MoSSe (space group P-6m2), strained +2.25% in shear between [11-20] and [1-100] by GFN1-xTB (tight binding) (remark: without LO-TO splitting) → highest-frequency Γ mode without LO–TO splitting 390 cm-1; vs experiment: MoSSe (Janus 2H-type monolayer, P3m1): highest zone-centre phonon 444 cm⁻¹ (monolayer, 10 K, Raman)
spinel CdY2S4, ε_biax = -1.5% in the (001) plane by r2SCAN meta-GGA (remark: without LO-TO splitting) → highest-frequency Γ mode without LO–TO splitting 341 cm-1
SnSSe (space group P-3m1), ε_biax = +0.5% in the (0001) plane by PET-MAD-S 1.6+D3(BJ) (machine-learned potential) (remark: without LO-TO splitting) → highest-frequency Γ mode without LO–TO splitting 335 cm-1
WCa3O6 (space group R-3), at p = 8 GPa by DFT (PBEsol) (remark: without LO-TO splitting) → highest-frequency Γ mode without LO–TO splitting 835 cm-1; vs experiment: WCa3O6 (P21/c) at ambient pressure: highest zone-centre phonon 811 cm⁻¹ (powder, Raman)
Hg2MgPAs (space group P3m1) by PET-MAD-S 1.6 (machine-learned potential) (remark: without LO-TO splitting) → highest-frequency Γ mode without LO–TO splitting 173 cm-1
Ti2CSe2 (space group I4/mmm) by r²SCAN+rVV10 (remark: without LO-TO splitting) → highest-frequency Γ mode without LO–TO splitting 535 cm-1
Ag5In3Se4 (space group Cm) by MACE-MPA-0 (machine-learned potential) (remark: without LO-TO splitting) → highest-frequency Γ mode without LO–TO splitting 213 cm-1
Al3GaN4 (space group Pm), ε_biax = +1.5% in the (001) plane by DFT (PBEsol) (remark: without LO-TO splitting) → highest-frequency Γ mode without LO–TO splitting 711 cm-1
TiZr2SiO8 (space group I-4m2) by rigid-ion Morse (force field) (remark: without LO-TO splitting) → highest-frequency Γ mode without LO–TO splitting 1026 cm-1
ZrSi2 (space group I4/mmm) by DFT (PBE) (remark: without LO-TO splitting) → highest-frequency Γ mode without LO–TO splitting 278 cm-1
SnSiSe4 (space group C2) by MACE-MPA-0 (machine-learned potential) (remark: without LO-TO splitting) → highest-frequency Γ mode without LO–TO splitting 377 cm-1
GeSiS4 (space group I-4) by MACE-MPA-0 (machine-learned potential) (remark: without LO-TO splitting) → highest-frequency Γ mode without LO–TO splitting 450 cm-1
In3As2Sb (space group P3m1) by SevenNet-l3i5 (machine-learned potential) (remark: without LO-TO splitting) → highest-frequency Γ mode without LO–TO splitting 194 cm-1
SnO2 (space group P3_221) by DFT-LDA (remark: without LO-TO splitting) → highest-frequency Γ mode without LO–TO splitting 740 cm-1; vs experiment: SnO2 (rutile, P42/mnm): highest zone-centre phonon 779.2 cm⁻¹ (powder, Raman)
Zn2SrSi2 (space group P-3m1) by PET-OMat-S (machine-learned potential) (remark: without LO-TO splitting) → highest-frequency Γ mode without LO–TO splitting 270 cm-1
D022 Al3Nb by DFT (PBEsol) (remark: without LO-TO splitting) → highest-frequency Γ mode without LO–TO splitting 361 cm-1
Mo2NbW (space group P2/m) by DFT (PBEsol) (remark: without LO-TO splitting) → highest-frequency Γ mode without LO–TO splitting 263 cm-1
MgGeNBi (space group P3m1) by DFT (PBEsol) (remark: without LO-TO splitting) → highest-frequency Γ mode without LO–TO splitting 625 cm-1
Pd2SrAsP (space group I4mm) by PET-MAD-S 1.6 (machine-learned potential) (remark: without LO-TO splitting) → highest-frequency Γ mode without LO–TO splitting 269 cm-1
GdGa3B3 (space group R3m) by MACE-MPA-0 (machine-learned potential) (remark: without LO-TO splitting) → highest-frequency Γ mode without LO–TO splitting 948 cm-1
CrTa2N3 (space group Immm) by SevenNet-l3i5 (machine-learned potential) (remark: without LO-TO splitting) → highest-frequency Γ mode without LO–TO splitting 632 cm-1
SnPbSeTe (space group R3m), ε_biax = -3.6% in the (0001) plane by DFT (PBEsol) (remark: without LO-TO splitting) → highest-frequency Γ mode without LO–TO splitting 127 cm-1
Te-I, ε_biax = -0.5% in the (0001) plane by DFT (PBEsol) (remark: without LO-TO splitting) → highest-frequency Γ mode without LO–TO splitting 125 cm-1; vs experiment: unstrained Te (P3221): highest zone-centre phonon 141 cm⁻¹ (Raman at room temperature)
PbBrI (space group P3m1) by rev-vdW-DF2 (remark: without LO-TO splitting) → highest-frequency Γ mode without LO–TO splitting 117 cm-1
SrPbTi2O6 (space group Pmm2) by MACE-MPA-0 (machine-learned potential) (remark: without LO-TO splitting) → highest-frequency Γ mode without LO–TO splitting 703 cm-1
monoclinic MnNaO2 by DFT (PBE) (remark: not the ground state; without LO-TO splitting) → highest-frequency Γ mode without LO–TO splitting 588 cm-1
AlB2-type TiB2 (space group P6/mmm) by DFT (PBEsol) (remark: without LO-TO splitting) → highest-frequency Γ mode without LO–TO splitting 902 cm-1
RuIrCo2 (space group P4/mmm), on the lattice of TaIrCo2 by PET-OMat-S (machine-learned potential) (remark: without LO-TO splitting) → highest-frequency Γ mode without LO–TO splitting 180 cm-1
Fe2BiLaO6 (space group R3) by PET-OMat-S+D3(BJ) (machine-learned potential) (remark: without LO-TO splitting) → highest-frequency Γ mode without LO–TO splitting 672 cm-1
zinc-blende SiGe (space group F-43m), ε_biax = +1.5% in the (001) plane by DFT (PBEsol) (remark: without LO-TO splitting) → highest-frequency Γ mode without LO–TO splitting 399 cm-1; vs experiment: Si0.5Ge0.5 (diamond-type random alloy, Fd-3m): highest zone-centre phonon 490 cm⁻¹ (film, 300 K, Raman scattering)
GaInSe2 (space group R3m), ε_biax = -0.8% in the (0001) plane by DFT-LDA (remark: without LO-TO splitting) → highest-frequency Γ mode without LO–TO splitting 275 cm-1
Pb2OSe (space group P-4m2), on the lattice of Pb2OS by DFT-LDA (remark: without LO-TO splitting) → highest-frequency Γ mode without LO–TO splitting 187 cm-1